DFT results

Formula  Space group  Method  Result  observed
Fe$_3$AsH  R$\bar{3}$m  DFT (r2SCAN)  density 7.61 g/cm³; energy above competing phases 93 meV/atom; cohesive energy 3.80 eV/atom; states at Fermi level 0.39 per eV per atom  -
La$_2$LuScO$_6$ (lanthanum lutetium scandium oxide)  P2$_1$/c  DFT-PBE  energy of formation -3.48 eV per atom  -
Tl$_3$BiCl$_6$ (thallium bismuth chloride)  P2$_1$/c  r2SCAN+rVV10  density 5.54 g/cm³; energy above competing phases 29 meV/atom; cohesive energy 2.98 eV/atom  -
RbNaLi$_3$Br$_5$ (rubidium sodium lithium bromide)  P2$_1$  DFT (r2SCAN)  density 2.90 g/cm³; cohesive energy 3.08 eV/atom  -
Sr7Pt3  P63mc  DFT-PBEsol  volume 33.3 Å³ per atom  Sr7Pt3 (Pnma): volume 34.24 Å³/atom (diffraction)
chalcopyrite-type LiPN$_2$  -  hybrid DFT (HSE06)  calculated least direct gap 6.04 eV  -
Ni$_3$Ga$_4$Ge$_3$ (nickel gallium germanide)  Im$\bar{3}$m  DFT (r2SCAN)  shear modulus 12 GPa; Young's modulus 34 GPa  -
CsAgCoTe$_2$ (cesium silver cobalt telluride)  Cccm  r2SCAN+rVV10  calculated band gap 0.70 eV  -